First-principles data

1. HfCrC [P3m1], fixed HfMoC cell: PBEsol density of states within about 0.2 eV of the Fermi level 0.923 states/eV per atom, mean Fermi velocity 1.985 10⁵ m/s, spin polarisation near the Fermi level -34.87 %, largest spin moment on one atom 1.179 μB, Drude plasma energy (mean over directions) 3.161 eV, Drude plasma energy (in the basal plane) 3.396 eV
2. rock-salt TiC [Fm-3m]: r2SCAN density of states within about 0.2 eV of the Fermi level 0.125 states/eV per atom, shear modulus (Hill average) 194.1 GPa, Young's modulus (Hill average) 466.9 GPa, elastic constant C12 127.5 GPa, elastic constant C44 189.2 GPa, transverse speed of sound in a polycrystal 6.301 km/s; vs observed: shear modulus = 186 GPa (single crystal, 298 K, carbon-deficient, C/Ti 0.91), Young's modulus = 462 GPa (298 K), C12 = 113 GPa, C44 = 180.9 GPa (single crystal, 298 K), transverse speed of sound = 6.1 km/s (ceramic, 96% dense, pulse-echo ultrasonic)
3. NiPdSi2 [P21/m], fixed NiPdGe2 cell: PBE density of states within about 0.2 eV of the Fermi level 0.360 states/eV per atom
4. AgCuCoSn [F-43m], 10 GPa: WC density of states within about 0.2 eV of the Fermi level 0.681 states/eV per atom, mean Fermi velocity 4.875 10⁵ m/s
5. FeIrMn2 [Fm-3m], uniaxially strained by +1% along [001]: PBE density of states within about 0.2 eV of the Fermi level 0.877 states/eV per atom, mean Fermi velocity 3.200 10⁵ m/s, spin polarisation near the Fermi level 81.26 %, largest spin moment on one atom 2.666 μB, energy relative to the unstrained cell 0.353 meV/atom, uniaxial stress, positive in tension 0.932 GPa
6. 9R Li [R-3m], uniaxially strained by +2% along [0001], zero transverse strain: AM05 density of states within about 0.2 eV of the Fermi level 0.495 states/eV per atom, mean Fermi velocity 7.765 10⁵ m/s
7. CoCu [P-6m2]: r2SCAN density of states within about 0.2 eV of the Fermi level 0.534 states/eV per atom, mean Fermi velocity 5.256 10⁵ m/s, spin polarisation near the Fermi level -46.50 %, largest spin moment on one atom 1.867 μB
8. MnP-type RhGe, uniaxially strained by +1.6% along [100]: PBEsol density of states within about 0.2 eV of the Fermi level 0.436 states/eV per atom, energy relative to the unstrained cell 2.178 meV/atom, uniaxial stress, positive in tension 3.122 GPa
9. Ti4CrFe2Pt [R3m], on the lattice of Ti4CrFe2Ni: r2SCAN (remark: doubtful) density of states within about 0.2 eV of the Fermi level 0.205 states/eV per atom
10. FeNbS4 [P-6m2], spin-paired calculation: LDA (VWN) density of states within about 0.2 eV of the Fermi level 0.881 states/eV per atom
11. Cs2AgGaCl6 [P4/mmm]: WC density of states within about 0.2 eV of the Fermi level 0.111 states/eV per atom
12. Ag3CuNi2Sn2 [Pm], [100]–[010] shear strain: +6.75%: PBEsol density of states within about 0.2 eV of the Fermi level 0.436 states/eV per atom, energy relative to the unstrained cell 3.466 meV/atom, shear stress 0.965 GPa
13. Ba2Sn3 [Immm], +1.6% biaxial strain in the (010) plane: r2SCAN density of states within about 0.2 eV of the Fermi level 0.502 states/eV per atom
14. LaNi2PbSi [I4mm]: PBE density of states within about 0.2 eV of the Fermi level 0.800 states/eV per atom
15. TaOsAgZn [P4mm], 8 GPa: WC density of states within about 0.2 eV of the Fermi level 0.521 states/eV per atom, mean Fermi velocity 3.892 10⁵ m/s
16. ordered FeTe0.5Se0.5 [R-3m]: PBEsol (remark: doubtful) density of states within about 0.2 eV of the Fermi level 1.152 states/eV per atom, mean Fermi velocity 2.339 10⁵ m/s